Computed values

compound & symmetry & theory & remark & formation enthalpy [eV/atom] & expt. \\
\hline
barium strontium tin telluride Ba3SrSn2Te6 & P1 & SOGGA & doubtful: it includes the strain energy of another functional's geometry & -1.17 & - \\
cesium mercury bromide Cs2HgBr & Cmcm & HSE06 & doubtful: it includes the strain energy of another functional's geometry & -1.06 & - \\
intermetallic Zr5Zn & P4/mmm & optB88-vdW & doubtful: it includes the strain energy of another functional's geometry & -0.08 & - \\
YAl & Cmcm & MACE-MPA-0 (machine-learned potential) & - & -0.43 & - \\
SrAu2Ge2 & P4/nmm & HSE06 & doubtful: it includes the strain energy of another functional's geometry & -0.47 & - \\
intermetallic ScPdGa & P-6m2 & r²SCAN & - & -0.86 & - \\
strontium lanthanum iridium silicide Sr2LaIr6Si6 & Fmmm & r²SCAN & - & -1.02 & - \\
Ni4K2TeSe3 & Amm2 & LDA & doubtful: it includes the strain energy of another functional's geometry & -0.51 & - \\
intermetallic Hf3Mn2Ag & P4/mmm & PBEsol & - & -0.17 & - \\
yttrium silicide Y3Si4 & Cmcm & LDA & doubtful: it includes the strain energy of another functional's geometry & -0.82 & - \\
titanium tin antimonide Ti6SnSb2 & P-62m & LDA & doubtful: it includes the strain energy of another functional's geometry & -0.41 & - \\
sodium lithium rhenium iodide NaLiReI6 & P312 & rVV10 & not the ground state & -0.85 & - \\
MnPt2Al & P4/mmm & PBEsol & not the ground state & -0.66 & - \\
intermetallic Sc5IrIn4 & P4/mmm & HSE06 & doubtful: it includes the strain energy of another functional's geometry & -0.67 & - \\
thallium palladium selenide Tl2Pd3Se4 & Fmmm & vdW-DF2 & doubtful: it includes the strain energy of another functional's geometry & -0.30 & - \\
intermetallic MnPd4Zn3 & Pmmm & PBEsol & - & -0.46 & - \\
CoTeO3 & Pnma & HSE06 & not the ground state & -1.19 & - \\
intermetallic Co3Cu4Al7 & P4/mmm & mBEEF & doubtful: it includes the strain energy of another functional's geometry & -0.49 & - \\
monoclinic copper germanium sulfide & - & HSE06 & - & -0.43 & formation enthalpy = -213.7 kJ/mol (298 K, EMF with Cu4RbCl3I2 solid electrolyte) \\
K3F2Br & Immm & rev-vdW-DF2 & doubtful: it includes the strain energy of another functional's geometry & -2.53 & - \\
CuInTeS & P1 & LDA & doubtful: it includes the strain energy of another functional's geometry & -0.38 & - \\
Sr2ZnO3 & C2/c & BEEF-vdW & doubtful: it includes the strain energy of another functional's geometry & -2.38 & - \\
MgCaP2TeSe5 & P1 & r²SCAN+D3(BJ) & - & -0.81 & - \\
intermetallic MgNi2Pd2Ag4 & Immm & PBEsol & - & -0.04 & - \\